Computed values

KScSeTe (R3m), neutral Va_K defect, supercell size: 28 atoms / HSE06 / calculated largest E_g near the Fermi energy: 1.676 eV / calculated energy separation between the highest filled and lowest empty states: 0.000 eV
lead(II) oxide (P4/nmm), Ta_Pb defect, 25% Ta substitution / LDA / calculated largest E_g near the Fermi energy: 1.037 eV / calculated energy separation between the highest filled and lowest empty states: 0.000 eV [lab value: undoped PbO (α-PbO litharge, tetragonal, P4/nmm): band gap = 1.92 eV]
SiSe2 (P21/c), S substituting for Se (site 3 of 4), 1 in 32 / HSE06+D3 / calculated largest E_g near the Fermi energy: 3.439 eV / calculated energy separation between the highest filled and lowest empty states: 3.439 eV [lab value: undoped SiSe2 (phase not stated): band gap = 2.4 eV]
ordered Ga0.2Al0.8P0.8As0.2 (I-4), Te_P defect, substitution level 1/16 / r2SCAN / calculated largest E_g near the Fermi energy: 1.777 eV / calculated energy separation between the highest filled and lowest empty states: 0.000 eV
Li2FeAlO4 (Pmn21) / PBEsol+U / calculated largest E_g near the Fermi energy: 2.808 eV / calculated energy separation between the highest filled and lowest empty states: 2.808 eV
stannite CZTS / M11 / calculated largest E_g near the Fermi energy: 5.946 eV / calculated energy separation between the highest filled and lowest empty states: 5.946 eV
SiO2 (P6322), Na substituting for Si, 1 in 12 / HSE06 (remark: doubtful: the cell's symmetry or starting geometry may have kept it from a lower structure) / calculated largest E_g near the Fermi energy: 4.646 eV / calculated energy separation between the highest filled and lowest empty states: 0.140 eV [lab value: undoped SiO2 (phase not stated): band gap = 9.0 eV (300 K)]
beryllium cadmium selenide BeCdSe2 (I-42d) / r2SCAN / calculated largest E_g near the Fermi energy: 2.318 eV / calculated energy separation between the highest filled and lowest empty states: 2.318 eV
Ga4Al11GeSb16 (C2) / GAM / calculated largest E_g near the Fermi energy: 0.357 eV / calculated energy separation between the highest filled and lowest empty states: 0.000 eV
cadmium zinc sulfide Cd6ZnS7 (F222) / r2SCAN / calculated largest E_g near the Fermi energy: 1.620 eV / calculated energy separation between the highest filled and lowest empty states: 1.620 eV
ordered W0.5Mo0.5Se2 (R3m) / HSEsol / calculated largest E_g near the Fermi energy: 1.399 eV / calculated energy separation between the highest filled and lowest empty states: 1.399 eV [lab value: W0.5Mo0.5Se2 (monolayer, P63/mmc): optical gap = 1.65 eV (monolayer, 12 K, photoluminescence)]
CuGe2P3 (Cc), neutral Ge_P defect (site 2 of 3), supercell size: 36 atoms / r2SCAN / calculated largest E_g near the Fermi energy: 0.232 eV / calculated energy separation between the highest filled and lowest empty states: 0.000 eV [lab value: undoped CuGe2P3 (phase not stated): band gap = 0.9 eV (298 K)]
t-hafnium oxide, Fe_Hf defect, 6.25% Fe substitution / PBEsol (remark: doubtful) / calculated largest E_g near the Fermi energy: 1.371 eV [lab value: undoped HfO2 (monoclinic, P21/c): band gap = 5.31 eV (powder, 300 K, diffuse reflectance)]
Ga2B4As3Sb3 (P3m1) / HSE06 / calculated largest E_g near the Fermi energy: 0.916 eV / calculated energy separation between the highest filled and lowest empty states: 0.916 eV
Hf3ZrS4Se4 (P2/m) / HSE06+D3(BJ) / calculated largest E_g near the Fermi energy: 1.159 eV / calculated energy separation between the highest filled and lowest empty states: 1.159 eV
magnesium cadmium zinc selenide MgCdZnSe3 (Cm) / HSE06 / calculated largest E_g near the Fermi energy: 2.342 eV / calculated energy separation between the highest filled and lowest empty states: 2.342 eV
ordered Ge0.375Si0.625 (I-42m), Sn_Ge defect (site 1 of 2), substitution level 1/24 / HSE06 / calculated largest E_g near the Fermi energy: 1.124 eV / calculated energy separation between the highest filled and lowest empty states: 1.124 eV
mercury manganese fluoride HgMnF6 (R-3), neutral Va_Mn defect, supercell size: 32 atoms / r2SCAN / calculated largest E_g near the Fermi energy: 1.823 eV / calculated energy separation between the highest filled and lowest empty states: 0.000 eV
Cu2ZnSiSe2Te2 (Fmm2), neutral Te_Si defect, supercell size: 32 atoms / HSE06 / calculated largest E_g near the Fermi energy: 0.865 eV / calculated energy separation between the highest filled and lowest empty states: 0.865 eV
ordered In0.75Ga0.25Te0.25Se0.75 (Cm) / r2SCAN+D3(BJ) / calculated largest E_g near the Fermi energy: 0.466 eV / calculated energy separation between the highest filled and lowest empty states: 0.466 eV
mercury sulfide (Pmn2_1), Ga_Hg defect (4-fold site), substitution level 1/12 / HSE06+D3(BJ) / calculated largest E_g near the Fermi energy: 0.386 eV / calculated energy separation between the highest filled and lowest empty states: 0.000 eV [lab value: undoped HgS (α (trigonal)): band gap = 2.0 eV]
Bi4Se3O4 (Amm2), Sn_Bi defect (site 1 of 3), 25% Sn substitution / HSE06 / calculated largest E_g near the Fermi energy: 0.273 eV / calculated energy separation between the highest filled and lowest empty states: 0.000 eV
Ba2IrZnO6 (Fm-3m) / HSE06 (remark: not the ground state; doubtful) / calculated largest E_g near the Fermi energy: 1.552 eV
thortveitite-type scandium disilicate, Se_Sc defect, substitution level 1/8 / HSE12s (remark: doubtful) / calculated largest E_g near the Fermi energy: 2.382 eV
lanthanum copper hafnium nitride LaCuHf2N4 (Cmcm) / HSE06 / calculated largest E_g near the Fermi energy: 1.098 eV / calculated energy separation between the highest filled and lowest empty states: 1.098 eV
ordered InP0.75As0.25 (P-4m2) / mBJ / calculated largest E_g near the Fermi energy: 1.252 eV / calculated energy separation between the highest filled and lowest empty states: 1.252 eV
Ge3Zr2TiO9 (P3), Sn substituting for Ge (site 2 of 3), 1 in 9 / HISS / calculated largest E_g near the Fermi energy: 4.146 eV / calculated energy separation between the highest filled and lowest empty states: 4.146 eV
LuF3 (Pm-3m) / HSE06 / calculated largest E_g near the Fermi energy: 8.983 eV / calculated energy separation between the highest filled and lowest empty states: 8.983 eV
ordered Mg0.5Zn0.5S (P-4m2), neutral Va_Zn defect, 32-atom simulation cell, +1.5% equibiaxial strain parallel to (001) / HSE06 / calculated largest E_g near the Fermi energy: 3.163 eV / calculated energy separation between the highest filled and lowest empty states: 0.000 eV / total magnetization of the cell: 2 Bohr magnetons / largest local spin magnetic moment μ_spin: 0.257 Bohr magnetons
Rb2N3I (P4/mbm), Se_I defect, substitution level 1/8 / r2SCAN+D3(BJ)-ATM / calculated largest E_g near the Fermi energy: 3.381 eV / calculated energy separation between the highest filled and lowest empty states: 0.776 eV
ordered GeSb2Se0.5Te3.5 (Pm), Bi_Sb defect (site 3 of 4), substitution level 1/8 / HSE06 / calculated largest E_g near the Fermi energy: 0.251 eV / calculated energy separation between the highest filled and lowest empty states: 0.251 eV
Cd3Zn3S4Te2 (Cm), neutral Cd-on-Te antisite (next to 1 Cd and 3 Zn), 36-atom cell / HSE06 / calculated largest E_g near the Fermi energy: 1.283 eV / calculated energy separation between the highest filled and lowest empty states: 1.283 eV